At the HSE06 level, AgHgF3 (R3c) shows a theoretical minimum vertical gap between the valence and conduction bands of 1.65 eV and a theoretical band gap in the presence of spin-orbit coupling of 1.48 eV.
At the r2SCANh level, Ag2HfO3 (C2/m) shows a theoretical minimum vertical gap between the valence and conduction bands of 2.56 eV, a theoretical band gap in the presence of spin-orbit coupling of 2.50 eV, a ρ of 8.18 g/cc and an energy relative to the most stable decomposition products of 39 meV per atom.
At the HSE06 level, RbCuZnTe2 (I-4m2) shows a theoretical minimum vertical gap between the valence and conduction bands of 1.93 eV and a theoretical band gap in the presence of spin-orbit coupling of 1.69 eV.
At the HSE06 level, Bi2Zn3S6 (I-43m) shows a theoretical minimum vertical gap between the valence and conduction bands of 3.31 eV and a theoretical band gap in the presence of spin-orbit coupling of 2.87 eV.
At the HSE06 level, InO10Tl3Zr2 (P21/m) shows a theoretical minimum vertical gap between the valence and conduction bands of 1.98 eV and a theoretical band gap in the presence of spin-orbit coupling of 1.73 eV.
According to HSE06, AsCdP (I212121) has a theoretical minimum vertical gap between the valence and conduction bands of 1.76 eV and a theoretical band gap in the presence of spin-orbit coupling of 1.15 eV.
According to HSE06, KLaNiWO6 (P21/m) has a theoretical minimum vertical gap between the valence and conduction bands of 4.57 eV, a ρ of 6.96 g/cc and an energy relative to the most stable decomposition products of 21 meV per atom.
At the HSE06 level, C2N6SrTh2 (R-3m) shows a theoretical minimum vertical gap between the valence and conduction bands of 3.16 eV and a theoretical band gap in the presence of spin-orbit coupling of 2.88 eV.
According to HSE06, BiGaO8Sn2 (Immm) has a theoretical minimum vertical gap between the valence and conduction bands of 1.50 eV.
According to HSE06, CdCeF6 (R-3) has a theoretical minimum vertical gap between the valence and conduction bands of 4.78 eV.
As measured, ORb2 (Fm-3m) has a density of 4 g/cm³ (cubic, 298 K). At the HSE06+D3 level, antifluorite ORb2 shows a theoretical minimum vertical gap between the valence and conduction bands of 3.72 eV, a theoretical band gap in the presence of spin-orbit coupling of 2.92 eV, a ρ of 4.31 g/cc and an energy relative to the most stable decomposition products of -173 meV per atom.
At the HSE06 level, Ag2BeS2Se2Si (Pc) shows a theoretical minimum vertical gap between the valence and conduction bands of 2.97 eV.
According to HSE06, OsGa2 (Fddd) has a theoretical minimum vertical gap between the valence and conduction bands of 1.58 eV and a theoretical band gap in the presence of spin-orbit coupling of 1.22 eV.
Measurements on In2Se3 (R-3m) find a smallest direct gap of 1.16 eV (β, in the basal plane, 300 K, optical absorption) and a band gap of 1.31 eV (β). At the r²SCAN level, 3R β-In2Se3 shows a theoretical minimum vertical gap between the valence and conduction bands of 0.79 eV and a theoretical band gap in the presence of spin-orbit coupling of 0.48 eV.
In experiments on InS (Pnnm), the smallest direct gap is 2.44 eV (single crystal, 300 K, optical measurements). According to PBEsol, orthorhombic InS (Pnnm) has a theoretical minimum vertical gap between the valence and conduction bands of 1.48 eV.
At the HSE06 level, Ba3Ca2CuO13V3 (P63/m) shows a theoretical minimum vertical gap between the valence and conduction bands of 3.97 eV and a theoretical band gap in the presence of spin-orbit coupling of 3.92 eV.